Computed values

Q: What does TM give for tetragonal Mn2CaP2 (I4/mmm)?
A: The density of electronic states g(E) within roughly 0.2 eV on either side of the Fermi level is 0.630 states/eV per atom, the spin polarization P close to the Fermi level is -45.46 % and the maximum local spin moment is 1.275 μB.
As measured, Mn2CaP2 (P-3m1) has an ordered moment of 4.2 μB (for Mn, give or take 0.5, at a low temperature, by neutron diffraction, on a single crystal).

Task: estimate the DFT-PBEsol result for Cu2HgGeSeTe3 (Cm) (+2.4% biaxial strain in the (001) plane).
Answer: density of electronic states g(E) within roughly 0.2 eV on either side of the Fermi level 0.083 states/eV per atom, ΔE vs. the undeformed cell 5.194 meV atom⁻¹ and ⟨σ∥⟩ (tension positive) 1.303 GPa

Task: estimate the DFT-PBEsol result for Zr6Si2BC (C2/m).
Answer: density of electronic states g(E) within roughly 0.2 eV on either side of the Fermi level 0.737 states/eV per atom

Task: estimate the EV93 result for monoclinic Pt2NbSe4Te2 (Cm) (uniaxially strained by +0.5% along [010]).
Answer: density of electronic states g(E) within roughly 0.2 eV on either side of the Fermi level 0.471 states/eV per atom

Task: estimate the DFT-PBEsol result for tetragonal GaCuMn2 (P4/mmm).
Answer: density of electronic states g(E) within roughly 0.2 eV on either side of the Fermi level 0.854 states/eV per atom, ⟨vF⟩ 2.844 10⁵ m/s, spin polarization P close to the Fermi level -34.29 % and maximum local spin moment 2.710 μB

Task: estimate the DFT-PBEsol result for orthorhombic VTa7 (Pmmm) ((100) in-plane biaxial strain of +0.8%).
Answer: density of electronic states g(E) within roughly 0.2 eV on either side of the Fermi level 1.407 states/eV per atom, ΔE vs. the undeformed cell 1.402 meV atom⁻¹ and ⟨σ∥⟩ (tension positive) 1.867 GPa

Task: estimate the WC result for tetragonal CsO2 (remark: doubtful: the average over energy may be far from the value at the Fermi level itself, and can even change the other way).
Answer: density of electronic states g(E) within roughly 0.2 eV on either side of the Fermi level 2.274 states/eV per atom

Task: estimate the PBEsol+SOC result for RhPt2Cu4Ni (I4/mmm) (-1% biaxial strain in the (001) plane).
Answer: density of electronic states g(E) within roughly 0.2 eV on either side of the Fermi level 1.322 states/eV per atom

Task: estimate the DFT (LDA) result for orthorhombic CoFePI (Pmm2).
Answer: density of electronic states g(E) within roughly 0.2 eV on either side of the Fermi level 0.569 states/eV per atom and ⟨vF⟩ 3.022 10⁵ m/s

Task: estimate the DFT (LDA) result for tetragonal Ga3Co2Fe (P4/mmm).
Answer: density of electronic states g(E) within roughly 0.2 eV on either side of the Fermi level 0.665 states/eV per atom and maximum local spin moment 0.000 μB

Task: estimate the rev-vdW-DF2 result for orthorhombic Pt2Mg4YSr (Amm2) (uniaxially strained by -2% along [100]).
Answer: density of electronic states g(E) within roughly 0.2 eV on either side of the Fermi level 0.607 states/eV per atom

Task: estimate the BEEF-vdW result for WV4 (I4/m) (on the lattice of WCr4).
Answer: density of electronic states g(E) within roughly 0.2 eV on either side of the Fermi level 1.225 states/eV per atom

Q: What does DFT-r2SCAN give for tetragonal Hg5Cu4Mn (P4/mmm)?
A: The density of electronic states g(E) within roughly 0.2 eV on either side of the Fermi level is 0.284 states/eV per atom, the spin polarization P close to the Fermi level is -10.92 % and the maximum local spin moment is 4.136 μB.

Q: What does DFT-r2SCAN give for tetragonal Mn2TaP2 (I4/mmm)?
A: The density of electronic states g(E) within roughly 0.2 eV on either side of the Fermi level is 0.797 states/eV per atom.

Task: estimate the DFT-r2SCAN result for rhombohedral PrKS2 (R-3m) ((0001) in-plane biaxial strain of +0.8%) (remark: doubtful: the cells may be in different spin or electronic states, so their differences needn't come from the stated change).
Answer: density of electronic states g(E) within roughly 0.2 eV on either side of the Fermi level 2.117 states/eV per atom and ⟨vF⟩ 0.432 10⁵ m/s

Q: What does HSEsol give for trigonal Nb2C (P-3m1) (+2.4% [1-100]/[11-20] shear strain)?
A: The density of electronic states g(E) within roughly 0.2 eV on either side of the Fermi level is 0.226 states/eV per atom, the ⟨vF⟩ is 3.757 10⁵ m/s, the ΔE vs. the undeformed cell is 3.294 meV atom⁻¹ and the tangential stress is 3.415 GPa.

Task: estimate the MS-B86bl result for TiPdGe (P-62m) (+2% uniaxial strain along [1-100]).
Answer: density of electronic states g(E) within roughly 0.2 eV on either side of the Fermi level 0.436 states/eV per atom

Task: estimate the SCAN+rVV10 result for RhPd8 (I4/mmm) (+0.75% biaxial strain in the (001) plane).
Answer: density of electronic states g(E) within roughly 0.2 eV on either side of the Fermi level 2.076 states/eV per atom

Task: estimate the SCAN+rVV10 result for monoclinic Mo2WTe6 (C2/m) (remark: doubtful: the average over energy may be far from the value at the Fermi level itself, and can even change the other way).
Answer: density of electronic states g(E) within roughly 0.2 eV on either side of the Fermi level 0.543 states/eV per atom

Q: What does rev-vdW-DF2 give for trigonal SnW2S6 (P3m1)?
A: The density of electronic states g(E) within roughly 0.2 eV on either side of the Fermi level is 0.085 states/eV per atom.

Q: What does DFT-PBEsol give for cubic Cu3Pt (Pm-3m) (under biaxial strain of +2% in the (110) plane, other dimensions fixed)?
A: The density of electronic states g(E) within roughly 0.2 eV on either side of the Fermi level is 0.481 states/eV per atom, the ΔE vs. the undeformed cell is 12.76 meV atom⁻¹ and the ⟨σ∥⟩ (tension positive) is 7.933 GPa.

Q: What does vdW-DF3-opt2 give for FeAlSi2 (Cmcm) (+4.5% uniaxial strain along [001], other dimensions held)?
A: The density of electronic states g(E) within roughly 0.2 eV on either side of the Fermi level is 0.387 states/eV per atom.

Q: What does DFT-PBEsol give for rhombohedral Mn2S3 (R-3c)?
A: The density of electronic states g(E) within roughly 0.2 eV on either side of the Fermi level is 0.557 states/eV per atom and the maximum local spin moment is 2.061 μB.

Q: What does DFT (LDA) give for rhombohedral SnAu5 (R32)?
A: The density of electronic states g(E) within roughly 0.2 eV on either side of the Fermi level is 0.287 states/eV per atom.

Q: What does r²SCAN-L give for hexagonal Au3Co2Ti3 (P-62m) (+3.38% [11-20]/[0001] shear strain)?
A: The density of electronic states g(E) within roughly 0.2 eV on either side of the Fermi level is 0.734 states/eV per atom.

Task: estimate the DFT-r2SCAN result for LuRu2GeSi (I4mm).
Answer: density of electronic states g(E) within roughly 0.2 eV on either side of the Fermi level 0.471 states/eV per atom

Task: estimate the M11-L result for monoclinic W2TaZrC4 (C2/m) (at 3 gigapascals).
Answer: density of electronic states g(E) within roughly 0.2 eV on either side of the Fermi level 0.226 states/eV per atom

Task: estimate the HISS+SOC result for orthorhombic NiZrSi2 (Pmn21).
Answer: density of electronic states g(E) within roughly 0.2 eV on either side of the Fermi level 0.193 states/eV per atom

Q: What does DFT-HSE06 give for D022 NbPd3 (I4/mmm)?
A: The density of electronic states g(E) within roughly 0.2 eV on either side of the Fermi level is 0.327 states/eV per atom and the ⟨vF⟩ is 6.153 10⁵ m/s.

Task: estimate the DFT-r2SCAN result for Zr3AlC (Pm-3m) (+1% biaxial strain in the (001) plane, other dimensions held).
Answer: density of electronic states g(E) within roughly 0.2 eV on either side of the Fermi level 0.439 states/eV per atom, ΔE vs. the undeformed cell 4.010 meV atom⁻¹ and ⟨σ∥⟩ (tension positive) 3.393 GPa

Task: estimate the DFT-r2SCAN result for tetragonal Al5RuTi (P4/mmm) ((001) in-plane biaxial strain of -3%).
Answer: density of electronic states g(E) within roughly 0.2 eV on either side of the Fermi level 0.342 states/eV per atom, ΔE vs. the undeformed cell 21.23 meV atom⁻¹ and ⟨σ∥⟩ (tension positive) -7.285 GPa

Q: What does optB86b-vdW give for TaCo2 (C2/m)?
A: The density of electronic states g(E) within roughly 0.2 eV on either side of the Fermi level is 0.854 states/eV per atom, the spin polarization P close to the Fermi level is -10.47 % and the maximum local spin moment is 0.182 μB.